HSE06 hybrid DFT predicts that the (11-20) surface plane of rhombohedral BaHfN2 (R3m) (7.3 Å film) has a calculated band-gap energy of 1.3 eV. Experimentally, bulk BaHfN2 (P4/nmm) has a band gap of 2.17 eV (polycrystal, optical absorption edge).
r2SCAN+rVV10 gives rock-salt germanium carbide a mean atomic volume of 10 Å³ per atom.
r2SCAN meta-GGA gives Pd3PtSe8 (R-3) (remark: doubtful: it includes the strain energy of another functional's geometry) a mixing enthalpy with respect to Pa-3 PdSe2 and Pa-3 PtSe2 of 8.266 meV/atom.
MS2 predicts that the (110) surface plane of bcc tantalum metal (21.1 Å film) has a workfunction of 4.8 eV. Experiment gives it a work function of 4.8 eV (bcc, (110) face).
DFT (PBE) predicts that the (110) surface plane of B2 CoFe (Pm-3m) (12.1 Å film) has a magnetization M of 2.3 μB/atom.
revPBE gives the (110) surface of CsRb3 (Fm-3m) (4.0 Å film) (remark: doubtful: it includes the strain energy of another functional's geometry) a surface energy γ of 0.1 J m⁻².
PW91 gives BPS4 (I-4) (remark: doubtful: it includes the strain energy of another functional's geometry) an enthalpy of formation of -0.3 eV/atom.
PBE+D3(BJ) predicts that Sn4S5Se3 (P3m1) has a cell length a of 3.729 angstrom and a cell length c of 23.65 angstrom.
DFT (PBEsol) predicts that a Pb atom occupying a Sn lattice site in orthorhombic Sr2SnS4 (Ama2) (1 in 4) has a ΔE_sub of 1.3 eV.
PBE+D3(BJ) predicts that a neutral Ti antisite on the Pt site (next to 3 S and 3 Se) in trigonal TiPt2S2Se4 (P3m1) (36-atom cell) has a DOS within ~0.4 eV of EF of 0.351 states/eV per atom.
PET-OMat-S (machine-learned potential) predicts that neutral Li at an interstitial site in orthorhombic cesium calcium chloride (CsCaCl3) (Cmmm) (under -1.5% of biaxial strain in the (110) plane (on the ordered crystal's own axes), 30-atom cell, from the pure elements) has a formation energy E_f of 0.2 eV.
AM05 gives the (11-20) surface of Li2TaNbO6 (R-3) (10.3 Å film) (remark: doubtful: it includes the strain energy of another functional's geometry) a surface energy γ of 1.1 J m⁻².
PBE+D3(BJ) gives a sheet of ZrPbPBr (Pmn21) (2 layers) a cleaving energy of 0.4 J m⁻².
DFT (PBE) gives the (110) surface plane of orthorhombic ScVAl2 (Pmmm) (6.9 Å film) (remark: doubtful: it includes the strain energy of another functional's geometry) a surface energy γ of 1.4 J m⁻².
DFT (PBEsol) gives trigonal In3Al3SbP2As3 (P31m) a mean atomic volume of 25 Å³ per atom.
DFT (PBEsol) predicts that the (11-20) surface plane of rhombohedral Cd3ZnS2Se2 (R3m) (4.1 Å film) has a valence band maximum below the vacuum level of 5.9 eV.
SevenNet-l3i5 (machine-learned potential) predicts that a neutral Te antisite on the Sb site (site 3 of 4) in triclinic ordered Sb2Se1.5Te1.5 (P1) (30-atom cell, from the pure elements) has a formation energy E_f of 0.6 eV.
r2SCAN meta-GGA gives a S atom occupying an As lattice site (next to 3 Al and 1 Ga) in orthorhombic ordered Ga0.5Al0.5As (Pmn2_1) (1 in 16) a cell length a of 4.009 angstrom, a b lattice parameter of 8.039 angstrom, a cell length c of 5.664 angstrom, an avg. dopant–NN distance (4 neighbors) of 2.466 angstrom and a per-atom volume change ΔV/V0 of -0.025 %.
PET-OMat-S (machine-learned potential) gives a neutral C vacancy (site 2 of 2) in Si5C4Ge (Cm) (30-atom cell, from the pure elements) a formation energy E_f of 3.3 eV.
DFT (PBE) gives the (11-20) surface plane of trigonal Al3Sb2As (P3m1) (4.3 Å film) a mean nearest-neighbour (NN) spacing of 2.536 angstrom, a vertical distance between the film's topmost and bottommost nuclei of 2.895 angstrom and a smallest interatomic separation of 2.422 angstrom.
DFT (PBEsol) gives monoclinic ordered W0.4Mo0.6 (C2/m) a mean atomic volume of 15 Å³ per atom.
HSE06@PBE predicts that the (001) surface plane of orthorhombic BaSiN2 (Cmce) (11.5 Å film) has a calculated min. direct gap of 3.046 eV. Measurements on bulk BaSiN2 (Cmce) find a band gap of 4.1 eV (powder, diffuse reflectance).
HSE06@PBE gives the (10-11) surface plane of rhombohedral carbon (C) (R-3) (3.9 Å film, hydrogen-capped) a calculated min. direct gap of 5.259 eV. In experiments on bulk C (diamond, Fd-3m), the smallest direct gap is 7.02 eV (single crystal, 295 K, type IIb, optical).
DFT-LDA gives a freestanding sheet of CdI2-type platinum diselenide (5 layers) (remark: doubtful) a workfunction of 5.0 eV.
DFT (PBE) predicts that an In atom occupying a Sn lattice site in a sheet of SnSb2Te4 (1 in 4) has a workfunction of 4.7 eV.
r2SCAN meta-GGA gives the (11-20) surface plane of hexagonal ScAuGe (P6_3mc) (8.7 Å film) a valence band maximum below the vacuum level of 4.2 eV.
HSE06@PBE gives the (001) surface plane of scheelite-type zirconium orthosilicate (8.0 Å film) a calculated band-gap energy of 6.2 eV. Experiment gives bulk ZrSiO4 (body-centred tetragonal, I41/amd) a band gap of 6.5 eV (approximate).
revPBE predicts that the (11-20) surface plane of rhombohedral ordered Ga0.5Al0.5Sb (R3m) (6.6 Å film) has an E_vac − E_CBM of 4.4 eV.
DFT (PBE) predicts that a slab cut parallel to the (110) plane of ScRu (about 9 Å thick) has a calculated band-gap energy of 0.0 eV.
DFT (PBE) predicts that the (11-20) surface plane of trigonal TiSiC2 (P3m1) (6.4 Å film) has an E_vac − E_CBM of 3.5 eV.
rev-vdW-DF2 gives neutral F at an interstitial site in hexagonal TiMoTe4 (P-6m2) (under +1.5% of biaxial strain in the (0001) plane, 24-atom cell) a largest displacement of a host atom of 0.124 angstrom.
DFT (PBE) gives the (101) surface plane of tetragonal AuTl2 (I4/mcm) (6.8 Å film) a mean nearest-neighbour (NN) spacing of 2.902 angstrom, a vertical distance between the film's topmost and bottommost nuclei of 5.399 angstrom and a smallest interatomic separation of 2.836 angstrom.